When Ba2CaWO6 (Fm-3m) is calculated with optB88-vdW, the V/N is 15.1 Å³/atom. Experiment gives Ba2CaWO6 (I4/m) a volume of 14.81 Å³/atom (diffraction).
We ran r2SCAN on Fe (Fm-3m, No. 225) (5 GPa) (remark: doubtful) and found that its B0 is 338 GPa. Measurements on Fe (phase not stated) at ambient pressure find a bulk modulus of 173.1 GPa (293 K, cubic, from single-crystal elastic constants).
We ran PBEsol on Li1 Na3 O4 Sr2 (Cm, No. 8) and found that its low-frequency dielectric constant is 12.6.
When Ti2Si3 (P63/mmc) is calculated with OFR2, the DOS near EF (about ±0.2 eV) is 0.454 states/eV per atom.
When As3 Sb1 Sr8 (Amm2, No. 38) is calculated with MACE-MPA-0 (machine-learned potential), the B0 is 29 GPa.
When Pt1 Ru3 (Pm-3m, No. 221) is calculated with RPA@PBEsol (remark: doubtful: it includes the strain energy of another functional's geometry), the ΔEf is 0.04 eV per atom.
We ran r2SCAN+D3(BJ) on SrOF (C2/m) (on the lattice of CaOF) (remark: without LO-TO splitting) and found that its maximum zone-center phonon frequency (no LO-TO splitting) is 991 cm⁻¹.
When CuInGeS4 (I-4) is calculated with r2SCAN, the lattice constant a is 5.574 Å, the lattice parameter c is 10.09 Å, the ρ_calc is 4.017 g/cm³, the average nearest-neighbor distance ⟨dNN⟩ is 2.279 Å, the d_min(S–first shell) is 2.233 Å and the distance from S to its farthest first-shell neighbor is 2.488 Å. Experiment gives CuInGeS4 (tetragonal) a density of 4.0777 g/cm³ (calculated from X-ray cell).
When Ta2SiC (P63/mmc) is calculated with rev-vdW-DF2, the DOS near EF (about ±0.2 eV) is 0.322 states/eV per atom.
When Cs2Y2MgCdSe6 (Amm2) is calculated with MS-B86bl (remark: doubtful: it includes the strain energy of another functional's geometry), the ΔEf is -1.52 eV per atom.
We ran r2SCAN on C1 Ge2 Sn3 (I-4m2, No. 119) (uniaxial strain ∥ [001]: +1%) and found that its lowest Γ-point phonon frequency excluding acoustic modes (imaginary reported as negative) is 52.28 cm⁻¹.
When Ca2YMg3 (P4/mmm) is calculated with PET-MAD-S 1.6 (machine-learned potential), the arithmetic mean of the Voigt and Reuss shear moduli is 16.14 GPa, the aggregate Young's modulus Y (VRH) is 40.80 GPa, the C11 is 38.69 GPa, the C12 is 24.39 GPa, the C13 is 24.18 GPa and the C33 is 36.34 GPa.
We ran LDA on Al2 As5 In4 P1 (P3m1, No. 156) (remark: doubtful: the gap is so narrow that the bands may be inverted) and found that its conduction-band effective mass is 0.03 mₑ.
We ran SCAN on Al1 P1 S1 Zn1 (R3m, No. 160) and found that its conduction-band effective mass is 0.37 mₑ.
We ran HSE06 on Ca1 Pt2 Ti2 (I4/mmm, No. 139) and found that its lowest Γ-point phonon frequency excluding acoustic modes (imaginary reported as negative) is 111.7 cm⁻¹.
We ran PBEsol on Ag2 Al1 Zn2 (I4/mmm, No. 139) and found that its resistivity ρ at 300 K is 5.4 micro-ohm cm.
We ran EAM (force field) on Ni1 Ta1 (P4/nmm, No. 129) and found that its C11 is 121.4 GPa, its C12 is 131.4 GPa, its C13 is 122.6 GPa, its C33 is 176.0 GPa and its C44 is 66.48 GPa.
We ran PBEsol on Cs2 Pb1 Sb2 (Ibam, No. 72) (remark: without LO-TO splitting) and found that its maximum zone-center phonon frequency (no LO-TO splitting) is 148 cm⁻¹.
When Nb1 Si2 (Cmcm, No. 63) is calculated with HSEsol, the V/N is 14.6 Å³/atom. When Nb1 Si2 (P6222) is measured, the volume is 14.60 Å³/atom (diffraction).
When Al1 Fe1 Hf1 Ru1 (F-43m, No. 216) is calculated with PBEsol, the C12 is 136.1 GPa, the C44 is 94.95 GPa, the largest local spin magnetic moment μ_spin is 0.729 Bohr magnetons, the νH is 0.296, the longitudinal acoustic velocity (polycrystalline average) is 5.468 km s⁻¹ and the polycrystalline shear wave velocity is 2.945 km s⁻¹.
When delafossite AgGaO2 (R-3m, No. 166) (uniaxial strain ∥ [1-100]: +3%) is calculated with BEEF-vdW, the energy difference ΔE with respect to the unstrained lattice is 5.749 meV per atom and the σ_uniaxial (tensile > 0) is 4.856 GPa.
We ran r2SCAN on Ge2 O1 Sb2 (Cmc2_1, No. 36) and found that its V/N is 25.8 Å³/atom.
We ran SCAN+rVV10 on O2 Pb1 Sr1 (Pmc2_1, No. 26) and found that its conduction-band effective mass is 0.33 mₑ.
We ran PBEsol on chalcopyrite AgAlSe2 (I-42d, No. 122) (+2% axial strain along [100] at fixed cross-section) and found that its lowest Γ-point phonon frequency excluding acoustic modes (imaginary reported as negative) is 28.12 cm⁻¹.
We ran optB88-vdW on As3 B3 In1 Sb1 (Pm, No. 6) (remark: doubtful: it includes the strain energy of another functional's geometry) and found that its ΔEf is 0.25 eV per atom.
We ran LDA on Ge3 Pt1 Sr1 (Fmm2, No. 42) and found that its V/N is 19.9 Å³/atom.
When In1 Pt2 Zn1 (Pmm2, No. 25) is calculated with LDA, the lowest Γ-point phonon frequency excluding acoustic modes (imaginary reported as negative) is 50.72 cm⁻¹.
When Li1 S1 Se1 Y1 (R3m, No. 160) is calculated with PBEsol, the V/N is 20.9 Å³/atom.
We ran PBEsol on TaCoGe (P4/nmm) (+1.5% uniaxial strain along [001]) (remark: without LO-TO splitting) and found that its maximum zone-center phonon frequency (no LO-TO splitting) is 325 cm⁻¹.
When C4 Nb1 Ru1 W2 (Cmm2, No. 35) is calculated with mBEEF, the ΔEf is -0.02 eV per atom.
When Sc3In3Al2N8 (P2/m) (-3% uniaxial strain along [010], other dimensions held) is calculated with r2SCAN (remark: without LO-TO splitting), the maximum zone-center phonon frequency (no LO-TO splitting) is 704 cm⁻¹.
When In1 Mg1 Sc2 (Cmcm, No. 63) is calculated with HSE06, the DOS near EF (about ±0.2 eV) is 0.525 states/eV per atom, the arithmetic mean of the Voigt and Reuss shear moduli is 37.78 GPa, the aggregate Young's modulus Y (VRH) is 94.72 GPa, the νH is 0.254, the longitudinal acoustic velocity (polycrystalline average) is 5.196 km s⁻¹ and the polycrystalline shear wave velocity is 2.985 km s⁻¹.